Computed values

Q: What does MS-B86bl give for Rh2AgGe in P4/mmm, No. 123?
A: The theoretical energy gap is 0.00 eV.

Q: What does GGA-PBEsol give for LiH3N3C3O3Cl in R3m, No. 160?
A: The mean atomic volume is 11.9 Å³/atom.
In the lab, LiH3N3C3O3Cl (R3m) shows a volume of 11.57 Å³/atom (298 K, diffraction).

Q: What does HSE give for Ir2CuPtAl4 in C222, No. 21?
A: The E_f is -0.94 eV per atom.

Task: estimate the PBEsol+U+SOC result for GdZn2Al2 in I4/mmm.
Answer: magnetic moment 1.42 Bohr magnetons per atom

Task: estimate the HSE result for K2PtS2 in Cmc21.
Answer: theoretical energy gap 2.43 eV

Task: estimate the GGA-PBEsol result for ScAl2N3 in P-6m2, No. 187 (ε_[1-100] = -0.75%, uniaxial) (remark: without LO-TO splitting).
Answer: ω_max(Γ) 767 cm^-1

Q: What does Stillinger-Weber (force field) give for wurtzite CdS in P63mc (-2% uniaxial strain along [0001])?
A: The ΔE vs. the undeformed cell is 3.511 meV per atom and the uniaxial stress (+ tensile, − compressive) is -2.250 GPa.

Q: What does DFT-LDA give for Fe3CoS4 in I-42m, No. 121?
A: The density of electronic states g(E) within roughly 0.4 eV on either side of the Fermi level is 0.418 states/eV per atom and the excess enthalpy over a mechanical mixture of P4/nmm FeS and P4/nmm CoS is -38.19 meV per atom.

Q: What does r²SCAN give for ordered Ba2Si0.5Ge0.5 in R-3m, No. 166?
A: The E_f is -0.51 eV per atom.

Q: What does RPA@r2SCAN give for Hf3Ge3N8 in R-3m?
A: The excess enthalpy over a mechanical mixture of Fd-3m Ge3N4 and Fd-3m Hf3N4 is 200.2 meV per atom.

Task: estimate the GGA-PBEsol result for ordered Ba0.5Sr1.5SnTe3 in Cm, No. 8.
Answer: bulk modulus K 37 GPa

Q: What does PET-OMat-S+D3(BJ) (machine-learned potential) give for Ag2TeI6 in R-3, No. 148?
A: The lowest zone-center optical phonon frequency (negative if imaginary) is 23.24 cm^-1.

Task: estimate the HSE result for MnLi5 in Cmmm, No. 65 (remark: not the ground state; doubtful: it relaxed to a cell whose proportions differ from the given one's by over 8%).
Answer: density of electronic states g(E) within roughly 0.2 eV on either side of the Fermi level 0.404 states/eV per atom, spin polarization near the Fermi level -12.94 % and highest spin magnetic moment among all atomic sites 4.836 μ_B

Task: estimate the vdW-DF-cx result for Ag2CuAuGa8 in I4/mmm, No. 139.
Answer: E_f -0.06 eV per atom

Q: What does PET-OMAD-S (machine-learned potential) give for HfScZnGa in I-4m2 (on the lattice of HfTiZnGa)?
A: The lowest zone-center optical phonon frequency (negative if imaginary) is 151.6 cm^-1.

Task: estimate the EAM (force field) result for MgPd5 in Cmmm, No. 65 (P = 1.5 GPa) (remark: without LO-TO splitting).
Answer: ω_max(Γ) 353 cm^-1

Task: estimate the HSE06@PBE result for Mg2GeO4 in Fd-3m (at 3 GPa).
Answer: theoretical E_g^dir 5.270 eV
In the lab, Mg2GeO4 (spinel, Fd-3m) shows an optical gap of 5.1 eV (film, spectroscopic ellipsometry).

Task: estimate the GAM result for BaSr2NiO4 in C2/c, No. 15.
Answer: theoretical energy gap 0.61 eV

Q: What does TASK give for LaNiO4 in P-1, No. 2 (ε_[001] = +2%, uniaxial)?
A: The density of electronic states g(E) within roughly 0.2 eV on either side of the Fermi level is 0.446 states/eV per atom, the spin polarization near the Fermi level is -99.75 % and the highest spin magnetic moment among all atomic sites is 0.606 μ_B.

Q: What does r2SCAN+SOC give for ordered SnPtS3.5Te0.5 in Cm, No. 8?
A: The electron band mass is 0.42 m_0.

Task: estimate the GGA-PBEsol result for ordered K1.5Na0.5S2O5 in Pm, No. 6.
Answer: E_f -1.63 eV per atom

Q: What does HSE give for Rb2ZnH4 in I4/mmm, No. 139?
A: The E_f is -0.11 eV per atom.

Task: estimate the AM05 result for ZrCo3Si2 in P6/mmm, No. 191.
Answer: theoretical energy gap 0.00 eV

Task: estimate the HISS result for ordered Hg0.75Zn0.25S0.25Te0.75 in R3m, No. 160 ((11-20)-plane biaxial strain: +1.2%).
Answer: theoretical energy gap 0.75 eV